At the DFT-HSE06 level, Na3Pd3RhO8 in C2/m shows a computed band-gap energy of 0.92 eV.
At the DFT-r2SCAN level, Dy5Au2Bi in I4/mcm shows a CIE 1976 lightness of 73, an a* of 2, a b* coordinate in CIELAB colour space of 8 and a chroma in the CIE L*a*b* colour space of 8.
According to r2SCAN+U, K3Mg2CoF9 in P-3m1 has a paramagnetic Curie–Weiss temperature of -1.7 K.
At the DFT-r2SCAN level, Ca3ScPt4 in P4/mmm shows a density of states at the Fermi energy of 0.38 per eV per atom.
According to DFT-r2SCAN, YMg2Pt4Al in R-3m has a Fermi-level DOS including spin-orbit effects of 0.37 per eV per atom and a cohesive energy including spin-orbit coupling of 4.94 eV atom⁻¹.
According to DFT-r2SCAN, rhombohedral PbNb2O6 in R3m has an energy offset between the first and second valence bands of 0.20 eV.
At the r2SCAN+rVV10 level, BiCdO2Cl in P2_1/m shows an elastic tensor component C46 of -17.2 GPa.
According to DFT-r2SCAN, Ca4AuSn3 in Pmm2 has an Au 5d PDOS per atom integrated over occupied states of 9.8, a gold 5d band centre (filled states only, Fermi level at zero) of -4.51 eV, a Sn 5s PDOS per atom integrated over occupied states of 1.6, a tin 5s band centre (filled states only, Fermi level at zero) of -7.30 eV, a Sn 5p PDOS per atom integrated over occupied states of 3.7 and a tin 5p band centre (filled states only, Fermi level at zero) of -2.07 eV.
According to DFT-r2SCAN, Ni5Ge in Cmme has a density of states at the Fermi energy of 0.95 per eV per atom.
At the DFT-r2SCAN level, Sr13Ir2 in P-1 (remark: metallic, and in good metals electrons carry most of the heat) shows a Pugh's ductility index (B/G) of 1.52, a longitudinal wave speed cL of 2.68 km/s, a shear wave velocity of 1.59 km/s, a mean sound speed of 1.76 km/s, a ΘD of 143 K and a lower limit of lattice thermal conductivity of 0.24 W/m-K.
According to r2SCAN+rVV10, KLiNpBr5 in C2/c has a cell volume per atom of 34.0 A^3/atom.
At the r2SCAN+rVV10 shifted to the HSE06 gap level, S2Cl2 in Fdd2 shows a refractive index n (λ → ∞) of 2.02, a clamped-ion dielectric permittivity ε(∞) of 4.08, a 589 nm refractive index of 2.11, an optical birefringence (λ → ∞) of 0.113, a birefringence at a wavelength of 589 nm of 0.142 and an Abbe's number of 15.
At the DFT-r2SCAN level, PbOsO4 in Cmcm shows a cell volume per atom of 13.5 A^3/atom.
At the DFT-r2SCAN level, ScZrGe2 in P2/c shows an ε1 at 633 nm of 4.0 and an ε2 at 633 nm of 20.
According to DFT-r2SCAN, Hf2TiTaN in P4/mmm has an avg. Im ε_inter for λ from 800 to 2500 nm of 32.
According to r2SCAN+rVV10, Rb2TiBr2Cl4 in I4/mmm has an effective mass of conduction electrons within the a–b plane of 4.0 m₀ and an electron effective mass along c of 1.9 m₀.
According to DFT-r2SCAN, Sc3Ni2Ag in P4/mmm has a Sc 3d PDOS per atom integrated over occupied states of 1.9, a scandium 3d band centre (filled states only, Fermi level at zero) of -2.02 eV, a Ni 3d PDOS per atom integrated over occupied states of 8.9, a nickel 3d band centre (filled states only, Fermi level at zero) of -2.13 eV, an Ag 4d PDOS per atom integrated over occupied states of 9.7 and a silver 4d band centre (filled states only, Fermi level at zero) of -5.37 eV.
According to DFT-r2SCAN, YSc3Ni8 in P3m1 has an elastic tensor component C11 of 230 GPa, an elastic tensor component C12 of 109 GPa, an elastic tensor component C13 of 99.3 GPa, an elastic tensor component C33 of 237 GPa, an elastic tensor component C44 of 46.3 GPa and an elastic tensor component C14 of 1.3 GPa.
According to DFT-r2SCAN, cementite-type Pd3P has a 4d-projected local density of states at the Fermi level per eV per palladium atom of 0.23 and a 3p-projected local density of states at the Fermi level per eV per phosphorus atom of 0.33.
According to r2SCAN+rVV10, Tl3CeU2Te6 in C2/m has an average partial charge on thallium by Bader partitioning of 0.49 e, an average partial charge on cerium by Bader partitioning of 1.66 e, an average partial charge on uranium by Bader partitioning of 1.69 e and an average partial charge on tellurium by Bader partitioning of -1.08 e.
According to DFT-r2SCAN, Fe5Co6Zn in Immm has a plasma frequency ωp of 5.73 eV, a √⟨v_F²⟩ of 9.95 ×10⁵ m/s, a ρ0 × λ of 15.6 ×10⁻¹⁶ Ω m², a lowest free-carrier plasma energy of 5.60 eV, a maximum Drude plasma frequency of 5.81 eV and a best-axis ρλ of 15.2 ×10⁻¹⁶ Ω m².
At the DFT-r2SCAN level, NiPt in I4/mmm shows a ΔEf of -0.08 eV atom⁻¹. When NiPt (P4/mmm) is measured, the formation enthalpy is -19 kJ/mol (298 K, calorimetry).
According to DFT-r2SCAN, Mg2Ru2As in P4/mbm has an avg. Im ε_inter for λ from 800 to 2500 nm of 16.
According to DFT-r2SCAN, Na9LaSi4S12 in C2 has an electron mass 4° off the c-axis of 2.6 m₀, a b-axis electron effective mass of 4.1 m₀ and an electron effective mass at 4° from the normal to the bc plane of 12 m₀.
According to DFT-r2SCAN, RbAu2In2 in C2/m has a Rb 4p PDOS per atom integrated over occupied states of 6.0, a rubidium 4p band centre (filled states only, Fermi level at zero) of -12.02 eV, an Au 5d PDOS per atom integrated over occupied states of 9.7, a gold 5d band centre (filled states only, Fermi level at zero) of -4.58 eV, an In 5s PDOS per atom integrated over occupied states of 1.5 and an indium 5s band centre (filled states only, Fermi level at zero) of -5.23 eV.
According to DFT-r2SCAN, Rh4CuZn5 in P4/mmm has a Vzz(Cu) of -4.11 ×10²¹ V/m², an EFG asymmetry parameter η at the Cu site of 0.00, an absolute value of eQV_zz/h at the copper nucleus of 21.9 MHz and a highest Cu NQR frequency of 10.9 MHz.
At the r2SCAN+rVV10 level, RbBaAsS4 in P2_1/m shows an electron band mass of 0.92 m₀.
According to r2SCAN+U+rVV10, PbCo2Cl6 in C2/m has a hole density-of-states effective mass of 5.5 m₀, a Nv at 300 K of 3.2e+20 cm^-3 and an energy separation to the next valence band of the same spin of 0.01 eV.
According to DFT-r2SCAN, CsK(BH4)2 in R-3m has a H 1s PDOS per atom integrated over occupied states of 1.0 and a centroid of the occupied H 1s PDOS (E_VBM = 0) of -1.64 eV.
According to DFT-r2SCAN, AgPtAsS2 in Cmc2_1 has an elastic tensor component C44 of 4.6 GPa, an elastic tensor component C55 of 37.3 GPa and an elastic tensor component C66 of 28.3 GPa.
According to DFT-HSE06, Cu3Mn3Te8 in R-3m has a computed band-gap energy of 0.00 eV.
At the r2SCAN+rVV10 level, La2AsIBr in P3m1 shows a ΔEf of -1.93 eV atom⁻¹.